Calculated properties

PET-OMAD-S (machine-learned potential) run on 3C-silicon carbide (space group F-43m, No. 216), +0.75% isotropic strain within the (110) plane finished: mean atomic volume = 10.5 Å3/atom; vs experiment: unstrained SiC (F-43m): volume = 10.35 Å³/atom (diffraction)
PET-OMat-S (machine-learned potential) run on FeCl2 (ferrous chloride) (space group P42/mnm, No. 136), -0.8% isotropic strain within the (001) plane (remark: not the ground state) finished: mean atomic volume = 21.0 Å3/atom; vs experiment: unstrained FeCl2 (R-3m): volume = 21.91 Å³/atom (diffraction)